Q: What does DFT (r2SCAN) give for CoSi$_{4}$ [P3$_{1}$21]?
A: The density is 4.17 g/cm³, the energy above competing phases is 167 meV/atom, the cohesive energy is 4.75 eV/atom and the states at Fermi level is 0.29 per eV per atom.

Q: What does DFT (r2SCAN) give for B$_{4}$VW$_{2}$ [Immm]?
A: The density is 11.79 g/cm³, the energy above competing phases is 32 meV/atom, the cohesive energy is 7.01 eV/atom and the states at Fermi level is 0.31 per eV per atom.

Q: What does r2SCAN+U give for CrNaO$_{12}$V$_{4}$ [C2/c]?
A: The density is 3.88 g/cm³ and the energy above competing phases is 16 meV/atom.

Task: estimate the PBEsol's bands and phonons, by Fröhlich's formula result for LaOI [P4/nmm].
Answer: Fröhlich coupling α of the more strongly coupled carrier 3.0

Q: What does RPA, on RPBE's structures give for the AgAs$_{2}$CaZn (0001) surface [P3m1] (sites: 1)?
A: The adsorption energy of H in the RPA is -0.41 eV.

Task: estimate the r2SCAN+rVV10 result for RbK3AcBi3S8 [R32].
Answer: net magnetic moment 0.00 μB per atom

Task: estimate the DFT (r2SCAN) result for CrNb$_{14}$O$_{15}$ [Pmmm].
Answer: net magnetic moment 0.00 μB per atom

Q: What does DFT (r2SCAN) give for CMg$_{3}$Ti$_{2}$ [P6$_{3}$/mmc]?
A: The volume is 17.5 Å³ per atom.

In the lab, Cu3Se2 (P-421m) shows a volume of 17.56 Å³/atom (diffraction).
Q: What does DFT (r2SCAN) give for Cu$_{3}$Se$_{2}$ [Ia$\bar{3}$d] (spin-unpolarized)?
A: The volume is 17.3 Å³ per atom.

Task: estimate the DFT (r2SCAN) result for PtZn$_{3}$ [P6$_{3}$/mmc].
Answer: density 11.61 g/cm³, energy above competing phases 38 meV/atom, cohesive energy 2.93 eV/atom and states at Fermi level 0.30 per eV per atom

Task: estimate the DFT (r2SCAN) result for Ba2LaReO6 [I4/m].
Answer: density 7.29 g/cm³, energy above competing phases 31 meV/atom, cohesive energy 6.08 eV/atom and states at Fermi level 0.27 per eV per atom

Task: estimate the DFT (r2SCAN) result for As$_{4}$In$_{3}$MgPSi [C222].
Answer: bulk modulus 62 GPa

Task: estimate the DFT (r2SCAN) result for As$_{2}$CaRh$_{3}$ [C2/m].
Answer: net magnetic moment 0.00 μB per atom

Task: estimate the r2SCAN+rVV10 result for the Ba$_{2}$Gd$_{2}$O$_{5}$ (110) surface [P4mm].
Answer: surface energy 0.81 J/m²

Task: estimate the DFT (r2SCAN) result for GaNb$_{5}$O$_{12}$ [P$\bar{1}$].
Answer: bulk modulus 230 GPa

Task: estimate the DFT (r2SCAN) result for Mg$_{2}$N$_{11}$NaNb$_{6}$Ti$_{2}$ [R$\bar{3}$m].
Answer: calculated band gap 0.00 eV